{"compound": "GdCuGe", "space_group": "P6_3/mmc, hexagonal", "system": "(11-20) face, 4.2-Å-thick slab", "method": "DFT (r2SCAN)", "net magnetization [Bohr magnetons per atom]": 2.34}
{"compound": "MnFe3", "space_group": "P4/mmm, tetragonal", "system": "(110) face, 5.9-Å-thick slab", "method": "DFT (PBEsol)", "remark": "doubtful", "net magnetization [Bohr magnetons per atom]": 1.40}
{"compound": "La4N2O", "system": "(11-20)-oriented film, ca. 9 Å thick, in the ordered crystal's own setting, outermost La sites occupied by Gd", "method": "HSEsol", "net magnetization [Bohr magnetons per atom]": 1.67}
{"compound": "SrMg2Ir2", "system": "(100)-oriented film, ca. 11 Å thick, in the ordered crystal's own setting, outermost Ir sites occupied by Co", "method": "DFT (r2SCAN)", "net magnetization [Bohr magnetons per atom]": 0.23}
{"compound": "TiMn2Ga5", "space_group": "I4/mmm", "method": "HISS", "net magnetization [Bohr magnetons per atom]": 0.80}
{"compound": "inverse Heusler Mn2CoGe", "space_group": "F-43m", "experimental value": "saturation moment per atom = 0.7475 μB (polycrystal, 5 K, SQUID)", "method": "DFT (PBEsol)", "remark": "doubtful", "net magnetization [Bohr magnetons per atom]": 0.75}
{"compound": "Ni5Co6", "space_group": "C2/m", "method": "DFT (PBEsol)", "net magnetization [Bohr magnetons per atom]": 1.18}
{"compound": "Fe2CoPtB2", "space_group": "Fmm2, orthorhombic", "system": "(110) face, 3.7-Å-thick slab", "method": "HISS", "remark": "doubtful: the run may have ended in a false, metastable or unconverged electronic or spin state", "net magnetization [Bohr magnetons per atom]": 1.24}
{"compound": "RbFeO6I", "space_group": "P312, trigonal", "system": "(11-20) face, 5.0-Å-thick slab", "method": "DFT (r2SCAN)", "net magnetization [Bohr magnetons per atom]": 0.44}
{"compound": "YZn2Ga", "system": "(10-10)-oriented film, ca. 7 Å thick, in the ordered crystal's own setting, outermost Y sites occupied by Dy", "method": "DFT (PBEsol)", "net magnetization [Bohr magnetons per atom]": 0.58}
{"compound": "W2Co3Pt4", "space_group": "C2/m, monoclinic", "method": "DFT (PBEsol)", "net magnetization [Bohr magnetons per atom]": 0.30}
{"compound": "Fe5Ga", "space_group": "C2/m", "system": "(100) surface, 10.3 Å film", "method": "DFT (PBEsol)", "net magnetization [Bohr magnetons per atom]": 1.93}
{"compound": "VNbO4", "space_group": "C2/c, monoclinic", "system": "(010) face, 10.0-Å-thick slab", "method": "DFT (r2SCAN)", "remark": "doubtful: the cell isn't fully relaxed", "net magnetization [Bohr magnetons per atom]": 0.33}
{"compound": "Fe3Ni", "space_group": "Immm, orthorhombic", "system": "(010) face, 9.8-Å-thick slab", "method": "DFT (PBEsol)", "net magnetization [Bohr magnetons per atom]": 2.20}
{"compound": "FeCo4Ga5", "space_group": "P4/mmm", "system": "(101) surface, 11.1 Å film", "method": "DFT (PBEsol)", "net magnetization [Bohr magnetons per atom]": 0.23}
{"compound": "Sc2NiAs", "system": "(010)-oriented film, ca. 9 Å thick, in the ordered crystal's own setting, outermost Ni sites occupied by Au", "method": "DFT (PBEsol)", "net magnetization [Bohr magnetons per atom]": 0.10}
{"compound": "Fe6AlGaB", "space_group": "P-6, hexagonal", "method": "DFT (PBEsol)", "net magnetization [Bohr magnetons per atom]": 1.35}
{"compound": "Fe2Pd3Ni", "system": "(100)-oriented film, thickness ≈ 12 Å, indexed as {112} in the underlying tetragonal cell, Mn substituted for the outermost Fe", "method": "hybrid DFT (HSE06)", "net magnetization [Bohr magnetons per atom]": 1.57}
{"compound": "Ba3Ni2O6", "space_group": "I4/mmm, tetragonal", "system": "(101) face, 3.8-Å-thick slab", "method": "hybrid DFT (HSE06)", "net magnetization [Bohr magnetons per atom]": 0.18}
{"compound": "FeNi5", "space_group": "Cmmm, orthorhombic", "system": "(010) face, 20.8-Å-thick slab", "method": "DFT (r2SCAN)", "net magnetization [Bohr magnetons per atom]": 1.07}
{"compound": "CoPt4", "space_group": "I4/m", "system": "(110) surface, 8.6 Å film", "method": "DFT (PBEsol)", "net magnetization [Bohr magnetons per atom]": 0.59}
{"compound": "CrFe3Co8", "space_group": "Cm, monoclinic", "method": "DFT (PBEsol)", "remark": "doubtful", "net magnetization [Bohr magnetons per atom]": 1.18}
{"compound": "Mn5Co", "space_group": "P-62m, hexagonal", "system": "(10-10) face, 7.4-Å-thick slab", "method": "DFT (PBEsol)", "remark": "doubtful", "net magnetization [Bohr magnetons per atom]": 0.88}
{"compound": "MnFe", "space_group": "R-3m, rhombohedral", "method": "MS1", "remark": "doubtful: the cells may be in different spin or electronic states, so their differences needn't come from the stated change", "net magnetization [Bohr magnetons per atom]": 0.75}